Computed values

When Lu4SnC2Bi (#187) is calculated with HSEsol, the lowest optical phonon at the zone centre (negative if imaginary) is 39.60 cm⁻¹. When FeB-type zirconium monosilicide is calculated with DFT (PBEsol), the volume is 17.3 Å³/atom. In experiments on it, the volume is 17.41 Å³/atom (diffraction). When Na2CdSiSe4 (#121) is calculated with r²SCAN+D3(BJ), the lowest optical phonon at the zone centre (negative if imaginary) is 57.51 cm⁻¹, the mean electronic relative permittivity is 5.588, the long-wavelength refractive index (mean over directions) is 2.364 and the birefringence (extraordinary less ordinary index) is 0.312. When Co2Si (Fm-3m) is calculated with DFT (PBEsol), the lattice constant a is 5.209 Å, the density is 6.857 g/cm³, the mean distance to the nearest neighbour is 2.256 Å and the mean distance from Si to its 8 nearest neighbours is 2.256 Å. In the lab, Co2Si (Pnma) shows a density of 7.28 g/cm³ (273 K). We ran PET-OMAD-S (machine-learned potential) on ordered HgS0.4Se0.6 (#160) and found that its elastic constant C44 is 11.86 GPa, its Poisson's ratio (Hill average) is 0.379, its longitudinal speed of sound in a polycrystal is 3.001 km/s, its transverse speed of sound in a polycrystal is 1.327 km/s and its elastic Debye temperature is 147.9 K. We ran AM05 on Nb3W5 (#25) and found that its volume is 16.5 Å³/atom. When TaPt2S3Se3 (#156) is calculated with r²SCAN+D3(BJ), the formation energy is -0.66 eV/atom. We ran DFT (PBEsol) on BaPb2F6 (Immm) (at 2.5 GPa) and found that its static dielectric constant is 19.1.